First-principles data

EAM (force field) run on Ti4W (I4/m) (remark: without LO-TO splitting) finished: highest-frequency Γ mode without LO–TO splitting = 302 cm-1
OFR2 run on Co3 Cr1 (Pm-3m) finished: volume per atom = 10.1 Å³/atom
PET-OMAD-S (machine-learned potential) run on C1 In1 Ta2 (R3m) finished: G_VRH = 90.75 GPa, Hill-averaged Young's modulus = 231.8 GPa, elastic modulus C11 = 288.7 GPa, elastic modulus C12 = 99.70 GPa, elastic modulus C13 = 123.4 GPa, elastic modulus C33 = 289.5 GPa
LDA run on sulphur dioxide (SO2) (P1), under 2 GPa pressure finished: min. optical phonon freq. at Γ (imag. as negative) = 115.6 cm-1
HSE run on TiAs (P63/mmc) finished: volume per atom = 16.9 Å³/atom
DD-RSH-CAM run on Rb1 Se1 Tl1 (F-43m), at the lattice parameters of CsRbSe finished: calculated minimum direct energy gap = 2.774 eV
r2SCAN+SOC run on Ga1 Mg1 Ti1 Zn1 (Pmmm) finished: calculated band gap Eg = 0.00 eV
r²SCAN run on Al1 In3 Sb4 (Pmm2) finished: volume per atom = 33.6 Å³/atom
GGA-PBEsol run on SrZnGaN (P4/nmm) finished: formation energy per atom = -0.47 eV atom⁻¹
r²SCAN run on scheelite-type BaMoO4 (I41/a) finished: theoretical density = 4.908 g/cc, average nearest-neighbor distance ⟨dNN⟩ = 1.935 angstrom, length of lattice vector a = 5.616 angstrom, cell length c = 12.76 angstrom, mean interatomic distance between barium and its 8 nearest neighbouring atoms = 2.769 angstrom [measured: density 4.975 g/cm³ (298 K), a = 5.62, c = 12.82 Å (scheelite, X-ray diffraction)]
GGA-PBEsol run on Cs1 K1 Se1 (R-3m) (remark: without LO-TO splitting) finished: highest-frequency Γ mode without LO–TO splitting = 128 cm-1
GGA-PBEsol run on Cd1 Co1 Cu4 O6 (Pmm2) (remark: not the ground state) finished: theoretical density = 6.661 g/cc, average nearest-neighbor distance ⟨dNN⟩ = 1.935 angstrom, b = 9.766 angstrom
r²SCAN run on chalcopyrite zinc tin arsenide finished: volume per atom = 25.3 Å³/atom [measured: volume 25.04 Å³/atom (diffraction)]
r²SCAN run on BaAl2Se4 (Ama2) finished: reciprocal of the direction-averaged inverse hole effective mass = 0.655 m_0
CHGNet 0.3.0+D3(BJ) (machine-learned potential) run on Cs2SeI4 (I4/mmm), -2.4% biaxial strain in the (001) plane (remark: without LO-TO splitting) finished: highest-frequency Γ mode without LO–TO splitting = 148 cm-1
HSE run on Cs1 P2 Rb1 Zn2 (P-3m1) finished: calculated band gap Eg = 1.27 eV
LDA run on Bi1 S1 Te1 (C2/m), uniaxially strained by +3.6% along [010] finished: strain energy per atom = 5.123 meV/atom, σ_uniaxial (tensile > 0) = 1.546 GPa
r²SCAN run on thallium hafnium bromide (Tl2HfBr6) (C2/m) finished: reciprocal of the direction-averaged inverse hole effective mass = 1.497 m_0
r²SCAN run on Y1 Zr3 (P4/mmm) finished: DOS near EF (about ±0.2 eV) = 1.311 states/eV per atom, Fermi velocity averaged over the Fermi surface = 2.808 10⁵ m/s, direction-averaged Drude plasma frequency = 3.798 eV, Drude plasma frequency for light polarized in the basal plane = 3.794 eV, c-axis unscreened plasma energy = 3.806 eV, product of resistivity and electron mean free path, averaged over directions = 12.95 10⁻¹⁶ Ω m²
r²SCAN run on Mo1 P4 Ta1 W2 (C2) finished: DOS near EF (about ±0.2 eV) = 0.479 states/eV per atom
r2SCAN+D4 run on chalcopyrite copper gallium selenide, +1% (100) biaxial strain, out-of-plane dimension fixed finished: strain energy per atom = 2.088 meV/atom, mean in-plane stress (negative in compression) = 1.516 GPa
MS2 run on Ge1 Se5 Sr4 (I4), at the lattice parameters of Ca4GeSe5 finished: calculated minimum direct energy gap = 2.346 eV
GGA-PBEsol run on F6 In1 Mn1 V1 (P312) (remark: without LO-TO splitting) finished: highest-frequency Γ mode without LO–TO splitting = 471 cm-1
rMS-RPBEl run on Ag1 Pt1 Si2 Sr1 (I-4m2) finished: volume per atom = 19.2 Å³/atom